Computed values

[DFT-r2SCAN] YZrFe4Si4 (space group P4/mmm): absorption of a small sphere in water (400 to 700 nm) = 17 μm²/μm³, absorption of a small sphere in water (700 to 1350 nm) = 6.1 μm²/μm³
[r2SCAN+rVV10] GaLaTe2 (space group R-3m): distance to the next valence band = 1.28 eV
[DFT-r2SCAN] La3O16SrV4 (space group P-4m2): plasma frequency = 0.83 eV, rms Fermi velocity = 1.01 ×10⁵ m/s, resistivity times mean free path = 76.8 ×10⁻¹⁶ Ω m², lowest plasma frequency = 0.73 eV, highest plasma frequency = 0.88 eV, resistivity times mean free path along best axis = 70.0 ×10⁻¹⁶ Ω m²
[DFT-r2SCAN] Pd4Sr3Zn4 (space group I-43m): interband ε2 (3 eV) = 8.0, interband ε2 (5 eV) = 3.9
[DFT-r2SCAN] P3Sr (space group C2/m): absorption of a small sphere in water (400 to 700 nm) = 6.0 μm²/μm³, absorption of a small sphere in water (700 to 1350 nm) = 0.94 μm²/μm³
[DFT-HSE06] GaInLa2O6 (space group P2_1/c): theoretical band gap = 4.89 eV
[DFT-r2SCAN] As6PdRu (space group C2/m): states at the Fermi level = 0.026 per eV per atom
[DFT-r2SCAN] FeGe2MnSc2 (space group Ibam): volume = 17.0 Å³ per atom
[r2SCAN+U] I6LiNaU (space group P-31c): mean Bader charge (Na) = 0.88 e, mean Bader charge (Li) = 0.91 e, mean Bader charge (U) = 2.05 e, mean Bader charge (I) = -0.64 e
[r2SCAN+rVV10] Au3Bi4Sm3 (space group I-43d): mean Bader basin volume (Sm) = 19.8 Å³, mean Bader basin volume (Au) = 25.8 Å³, mean Bader basin volume (Bi) = 30.9 Å³
[r2SCAN+rVV10] FrZnCmS3 (space group Cmcm): electron density of states mass = 1.9 m_e, effective density of conduction states at 300 K = 6.6e+19 per cm³, distance to the next conduction band of its spin = 0.03 eV, hole mass = 2.2 m_e, hole density of states mass = 5.8 m_e, effective density of valence states at 300 K = 3.5e+20 per cm³
[DFT-r2SCAN] AgHfPd (space group Cmcm): shear modulus = 58.8 GPa, Young's modulus = 156 GPa, Poisson ratio = 0.33, density = 12.4 g/cm³, hydrostatic bulk modulus = 154 GPa, universal anisotropy index = 1.5
[DFT-r2SCAN] anatase HfO2: field gradient Vzz (Hf) = 5.36 ×10²¹ V/m², field gradient's asymmetry (Hf) = 0.00, quadrupole coupling size (Hf) = 437 MHz, highest NQR line (Hf) = 93.6 MHz, field gradient Vzz (O) = 0.58 ×10²¹ V/m², field gradient's asymmetry (O) = 0.57
[DFT-r2SCAN] Sr2MnS2F2 (space group P-4m2): electron mass (in the ab plane) = 0.84 m_e, electron mass (along c) = 7.7 m_e
[DFT-HSE06] CrO6PbSb (space group P-31c): theoretical least direct gap = 1.36 eV, theoretical band gap with spin-orbit coupling = 1.24 eV
[DFT-HSE06] Ca3Mn2O7 (space group Cmcm): theoretical band gap = 2.69 eV [measured: Ca3Mn2O7 (Cmc21): band gap = 1.29 eV (polycrystal, 295 K, diffuse reflectance)]